We ran PET-OMat-S (machine-learned potential) on Cu2ZnZrSe4 in C2 and found that its atomic volume is 23.6 A^3/atom.

We ran HSE06 on Cs2H2Te in C2/c and found that its atomic volume is 36.0 A^3/atom.

We ran r2SCAN+D3(BJ) on Pt₅PdS₁₂ in #12 and found that its atomic volume is 19.1 A^3/atom.

We ran r2SCAN on Ca₂Al₃Ga₅ in #38 and found that its atomic volume is 20.4 A^3/atom.

We ran MACE-MPA-0 (machine-learned potential) on Mn₂Co₄SiGe in #123 and found that its atomic volume is 11.4 A^3/atom.

We ran PBEsol on GeTe2 in Pa-3 and found that its atomic volume is 29.4 A^3/atom.

In experiments on MoN (P63mc), the volume is 10.01 Å³/atom (diffraction). We ran PBEsol on MoN (molybdenum mononitride) in #62 and found that its atomic volume is 9.8 A^3/atom.

When RbLa₂TlSe₄ in #187 is calculated with PET-OMAD-S (machine-learned potential), the atomic volume is 31.8 A^3/atom.

When Ni3Pd2CuSn2 in Pm is calculated with PBEsol, the atomic volume is 13.8 A^3/atom.

We ran PBEsol on ZnHg2S2Se in Cmc21 and found that its atomic volume is 24.2 A^3/atom.

We ran PBEsol on LaLuAl₂O₆ in #164 and found that its atomic volume is 12.3 A^3/atom.

When CaAu₅Si₂ in #71 (-0.5% [010] uniaxial strain) is calculated with HSE06, the atomic volume is 19.1 A^3/atom.

We ran PET-OMat-S (machine-learned potential) on VCo in #129 and found that its atomic volume is 12.0 A^3/atom.

In experiments on Mg2GeO4 (Fd-3m) at ambient pressure, the volume is 10.01 Å³/atom (diffraction). We ran r2SCAN+D3(BJ) on γ-magnesium orthogermanate (under 10 GPa pressure) and found that its atomic volume is 9.4 A^3/atom.

When MgLaYAl in #129 is calculated with r2SCAN, the atomic volume is 27.5 A^3/atom.

When La₂YBiTe₂ in #44 (+2.4% [001] uniaxial strain) is calculated with PBEsol, the atomic volume is 32.2 A^3/atom.

We ran PBEsol on V2GaGe in P63/mmc and found that its atomic volume is 15.2 A^3/atom.

We ran HSE06 on Zr₄Au₄AlGa₃ in #215 and found that its atomic volume is 20.5 A^3/atom.

When Te2I (Pnma) is measured, the volume is 35.98 Å³/atom (diffraction). When Te₂I (ditellurium iodide) in #12 is calculated with HSE06+D3(BJ), the atomic volume is 35.5 A^3/atom.

We ran MACE-MPA-0 (machine-learned potential) on Nb₅B₆ in #65 (-0.5% equibiaxial strain in (001)) and found that its atomic volume is 10.9 A^3/atom.

In experiments on unstrained TiPt8 (I4/mmm), the volume is 14.96 Å³/atom (diffraction). We ran EAM (force field) on TiPt8 in I4/mmm (+1% uniaxial strain along [001]) and found that its atomic volume is 15.3 A^3/atom.

We ran PET-OMat-S (machine-learned potential) on CrTi₂HfN₄ in #65 (-1% [010] uniaxial strain) and found that its atomic volume is 9.9 A^3/atom.

When Na₂BaSiSe₄ in #121 is calculated with rVV10, the atomic volume is 28.4 A^3/atom.

We ran PET-OMat-S (machine-learned potential) on CsRb₂Ag₃BiSb in #160 and found that its atomic volume is 37.1 A^3/atom.

We ran PET-OMAD-S+D3(BJ) (machine-learned potential) on HgGaBr₄ in #2 (+4.5% equibiaxial strain in (001)) and found that its atomic volume is 30.3 A^3/atom.

When Hf₃SSeTe₄ in #156 (-1.6% equibiaxial strain in (0001)) is calculated with rev-vdW-DF2, the atomic volume is 27.1 A^3/atom.

When PtAuAg₂ in #166 (+2.4% [0001] uniaxial strain) is calculated with EAM (force field), the atomic volume is 16.3 A^3/atom.

When PbCd₂SnSe₄ in #25 is calculated with PET-OMAD-S (machine-learned potential), the atomic volume is 24.8 A^3/atom.

Experiment gives unstrained BaSi2 (P-3m1) a volume of 25.20 Å³/atom (diffraction). When trigonal barium disilicide (-1.5% equibiaxial strain in (112̄0)) is calculated with PET-OMat-S (machine-learned potential), the atomic volume is 25.3 A^3/atom.

When Pt₇In in #225 is calculated with PET-OMat-S (machine-learned potential), the atomic volume is 16.1 A^3/atom.

When TaSeS in #6 is calculated with rev-vdW-DF2, the atomic volume is 20.5 A^3/atom.

When Tl₂FeSe₂ in #72 is calculated with HISS (remark: not the ground state), the atomic volume is 29.1 A^3/atom.